Calculated properties

MgSO₄ (Pmn2₁), substitutional silver on the magnesium site, on 1 of 4 sublattice sites; HSE (remark: doubtful: this method may have relaxed the cell to another structure than the given one); calculated widest gap in the density of states around E_F 4.449 eV; calculated gap between the highest occupied and lowest unoccupied levels 2.209 eV
ordered In₀.₅Ga₀.₅AlS₃ (C2/c), neutral missing sulfur atom (next to 1 Al, 1 Ga and 1 In), cell size N_atoms = 40; HSEsol; calculated widest gap in the density of states around E_F 2.523 eV; calculated gap between the highest occupied and lowest unoccupied levels 2.523 eV
orthorhombic HgO, substitutional cadmium on the mercury site, on 1 of 16 sublattice sites; B1WC; calculated widest gap in the density of states around E_F 2.172 eV; calculated gap between the highest occupied and lowest unoccupied levels 2.172 eV [experiment: undoped HgO (Pnma): band gap 2.2 eV]
wurtzite InP, substitutional antimony on the phosphorus site, 5.56% Sb substitution; r²SCAN; calculated widest gap in the density of states around E_F 0.930 eV; calculated gap between the highest occupied and lowest unoccupied levels 0.930 eV [experiment: InP (P63mc): band gap 1.42 eV (nanostructure, 300 K, photoluminescence)]
SrAl₂Se₄ (Cccm), substitutional indium on the aluminum site, on 1 of 16 sublattice sites; HSE; calculated widest gap in the density of states around E_F 3.781 eV; calculated gap between the highest occupied and lowest unoccupied levels 3.781 eV
Ra2MgSb2 (Ibam), Ge substituting for Sb, 1 in 12; HSE; calculated widest gap in the density of states around E_F 0.593 eV; calculated gap between the highest occupied and lowest unoccupied levels 0.593 eV; net spin magnetic moment per cell 1 μ_B; highest spin moment of any atom 0.335 μ_B
ordered Cd₀.₇₅Zn₀.₂₅S₀.₅Se₀.₅ (Cmm2), neutral antisite zinc on the cadmium sublattice (site 1 of 2), cell size N_atoms = 32; LDA; calculated widest gap in the density of states around E_F 0.729 eV; calculated gap between the highest occupied and lowest unoccupied levels 0.729 eV
TlHgAsS₃ (Cmce), substitutional gold on the mercury site, on 1 of 4 sublattice sites; DD-r2SCANH; calculated widest gap in the density of states around E_F 0.955 eV; calculated gap between the highest occupied and lowest unoccupied levels 0.000 eV
Ba₂Ta₂O₇ (Cmcm), substitutional strontium on the barium site (12-fold site), on 1 of 8 sublattice sites; HSE; calculated widest gap in the density of states around E_F 4.396 eV; calculated gap between the highest occupied and lowest unoccupied levels 4.396 eV
double perovskite NaMgLaTeO₆, substitutional vanadium on the tellurium site, on 1 of 4 sublattice sites; r²SCAN; calculated widest gap in the density of states around E_F 2.464 eV; calculated gap between the highest occupied and lowest unoccupied levels 0.313 eV
VCdI₄, 2D slab; HSEsol; calculated widest gap in the density of states around E_F 2.305 eV; calculated gap between the highest occupied and lowest unoccupied levels 2.305 eV; highest spin moment of any atom 2.823 μ_B
SbTaO₄ (Pnna), substitutional nitrogen on the oxygen site (2-fold site), 6.25% N substitution; SOGGA11-X; calculated widest gap in the density of states around E_F 3.569 eV; calculated gap between the highest occupied and lowest unoccupied levels 3.569 eV; net spin magnetic moment per cell 1 μ_B; highest spin moment of any atom 0.577 μ_B [experiment: undoped SbTaO4 (phase not stated): band gap 3.7 eV (powder)]